According to HSE06 hybrid DFT, orthorhombic dimolybdenum carbide has a mean density of states in a window of roughly ±0.4 eV centred on EF of 0.448 states/eV per atom. At the GGA-PBEsol level, monoclinic Ni₃GeSi₂ (No. 11) shows a mean density of states in a window of roughly ±0.4 eV centred on EF of 0.316 states/eV per atom. At the r2SCAN meta-GGA level, a lithium substitutional on gold (LiAu) in rhombohedral Mn₂AuC (No. 166) (x_Li = 25%) shows a mean density of states in a window of roughly ±0.4 eV centred on EF of 0.389 states/eV per atom, a spin polarization around the Fermi energy of -48.35 %, a cell spin magnetic moment of 22.43 μB and a maximum local spin moment of 2.936 μB. At the TM level, a neutral silver-on-antimony antisite (AgSb) (site 1 of 2) in trigonal silver antimony telluride (AgSbTe₂) (No. 164) (36-atom host supercell) shows a mean density of states in a window of roughly ±0.4 eV centred on EF of 0.449 states/eV per atom. At the r2SCAN meta-GGA level, a neutral iron vacancy defect (VFe) (6-fold site) in rhombohedral FeCo₂ (No. 160) (24-atom host supercell) shows a mean density of states in a window of roughly ±0.4 eV centred on EF of 0.760 states/eV per atom, a spin polarization around the Fermi energy of -67.18 %, a cell spin magnetic moment of 48.23 μB and a maximum local spin moment of 3.065 μB. According to r2SCAN meta-GGA, a bismuth substitutional on antimony (BiSb) (next to 2 B) in tetragonal In₂BSb₃ (No. 119) (1 of 15 replaced) has a mean density of states in a window of roughly ±0.4 eV centred on EF of 0.134 states/eV per atom. According to r2SCAN meta-GGA, tetragonal MgIn₂Bi (No. 123) (remark: doubtful) has a mean density of states in a window of roughly ±0.4 eV centred on EF of 0.412 states/eV per atom. According to r2SCAN+SOC, Pb substituting for In (site 2 of 3) in Cu4In3Sn (Pmm2) (1 in 12) has a mean density of states in a window of roughly ±0.4 eV centred on EF of 0.306 states/eV per atom. According to r2SCAN meta-GGA, tetragonal PbGe₃ (No. 122) has a mean density of states in a window of roughly ±0.4 eV centred on EF of 0.078 states/eV per atom. According to HSE06 hybrid DFT, trigonal Sc₃ZrGe₂C₂ (No. 156) has a mean density of states in a window of roughly ±0.4 eV centred on EF of 0.208 states/eV per atom. According to DFT-LDA, tetragonal RbMnAs (No. 129) (remark: doubtful: this method may have relaxed the cell to another structure than the given one) has a mean density of states in a window of roughly ±0.4 eV centred on EF of 0.403 states/eV per atom and a maximum local spin moment of 3.664 μB. Experiment gives it an ordered moment of 4.05 μB (for Mn, at 10.6 K, by neutron diffraction). According to r2SCAN meta-GGA, Cd substituting for Sc in ScAu (Pm-3m) (1 in 16) has a mean density of states in a window of roughly ±0.4 eV centred on EF of 0.650 states/eV per atom. At the r2SCAN+D3(BJ)-ATM level, trigonal Hf₄TaSe₁₀ (No. 164) shows a mean density of states in a window of roughly ±0.4 eV centred on EF of 0.209 states/eV per atom. According to optB88-vdW, a phosphorus substitutional on carbon (PC) (site 4 of 4) in orthorhombic ordered TiTa₀.₅Nb₀.₅C₂ (No. 25) (1 of 16 replaced) has a mean density of states in a window of roughly ±0.4 eV centred on EF of 0.325 states/eV per atom. According to GGA-PBEsol, a zinc substitutional on aluminum (ZnAl) (8-fold site) in tetragonal NbCo₂Al₃ (No. 123) (1 of 12 replaced) has a mean density of states in a window of roughly ±0.4 eV centred on EF of 0.501 states/eV per atom. At the DFT-LDA level, trigonal InGa₂N₂As (No. 156) shows a mean density of states in a window of roughly ±0.4 eV centred on EF of 0.090 states/eV per atom. At the HSE06 hybrid DFT level, Mg2Sn5 (P4/mbm) (remark: doubtful) shows a mean density of states in a window of roughly ±0.4 eV centred on EF of 0.405 states/eV per atom. According to GGA-PBEsol, orthorhombic NiPdZn₁₀ (No. 44) has a mean density of states in a window of roughly ±0.4 eV centred on EF of 0.283 states/eV per atom, a maximum zone-centre vibrational frequency of the computational cell of 236.5 1/cm and an energy of mixing ΔE_mix (reference states: PdZn₅ and NiZn₅, both in space group P6̄2m) of 1.468 meV/atom. According to HSE06 hybrid DFT, monoclinic Pd₅Ge (No. 12) has a mean density of states in a window of roughly ±0.4 eV centred on EF of 0.386 states/eV per atom. According to GGA-PBEsol, an antimony substitutional on germanium (SbGe) (4-fold site) in tetragonal Ba₂Au₄ZnGe₃ (No. 115) (x_Sb = 16.7%) has a mean density of states in a window of roughly ±0.4 eV centred on EF of 0.453 states/eV per atom. At the HSEsol level, trigonal ordered Sn₀.₁₂₅Ge₀.₂₅Si₀.₆₂₅ (No. 156) shows a mean density of states in a window of roughly ±0.4 eV centred on EF of 0.073 states/eV per atom. According to DFT-LDA, Na substituting for Ca in C15 CaPd2 (Fd-3m) (12.5% Na) has a mean density of states in a window of roughly ±0.4 eV centred on EF of 0.493 states/eV per atom. At the HSE12s level, a neutral antimony vacancy defect (VSb) (next to 2 Au and 8 Ti) in monoclinic Ti₁₀AuSb₅ (No. 5) (32-atom host supercell) shows a mean density of states in a window of roughly ±0.4 eV centred on EF of 0.662 states/eV per atom. At the rVV10 level, a vanadium substitutional on hafnium (site 1 of 3) in trigonal ordered Hf₀.₆Ti₀.₄Se₁.₈Te₀.₂ (No. 156) (1 of 9 replaced) shows a mean density of states in a window of roughly ±0.4 eV centred on EF of 0.325 states/eV per atom, a spin polarization around the Fermi energy of 22.62 %, a cell spin magnetic moment of 1.304 μB and a maximum local spin moment of 1.452 μB. At the GGA-PBEsol level, a gold substitutional on rhodium (AuRh) (site 1 of 3) in tetragonal Y₂Rh₄AlGe₃ (No. 115) (x_Au = 12.5%) shows a mean density of states in a window of roughly ±0.4 eV centred on EF of 0.590 states/eV per atom. At the GGA-PBEsol level, a neutral aluminum-on-titanium antisite (AlTi) in rhombohedral Mg₂Ti₃AlS₈ (No. 166) (28-atom host supercell) shows a mean density of states in a window of roughly ±0.4 eV centred on EF of 0.500 states/eV per atom, a spin polarization around the Fermi energy of 33.64 %, a cell spin magnetic moment of 2.905 μB and a maximum local spin moment of 0.627 μB. At the r2SCAN meta-GGA level, a neutral gold-on-copper antisite (AuCu) in orthorhombic Pd₅Au₂Cu (No. 55) (32-atom host supercell) shows a mean density of states in a window of roughly ±0.4 eV centred on EF of 0.990 states/eV per atom. According to OFR2, Si substituting for As (next to 1 Ga and 3 In) in In2Ga2BAs5 (R3m) (20% Si) has a mean density of states in a window of roughly ±0.4 eV centred on EF of 0.162 states/eV per atom. At the AM05 level, a bismuth substitutional on molybdenum (BiMo) in Cr3Si-type trimolybdenum silicide (1 of 24 replaced) shows a mean density of states in a window of roughly ±0.4 eV centred on EF of 0.527 states/eV per atom. According to r2SCAN meta-GGA, Ta2Mo3CrN6 (C2/m) has a mean density of states in a window of roughly ±0.4 eV centred on EF of 0.396 states/eV per atom. According to HSEsol, a copper substitutional on nickel (CuNi) in tetragonal MgNiSi (No. 129) (1 of 8 replaced) has a mean density of states in a window of roughly ±0.4 eV centred on EF of 0.358 states/eV per atom. According to HSE06 hybrid DFT, a neutral Ga vacancy (5-fold site) in Sr3Zn8Ga3 (P-1) (28-atom cell) has a mean density of states in a window of roughly ±0.4 eV centred on EF of 0.333 states/eV per atom.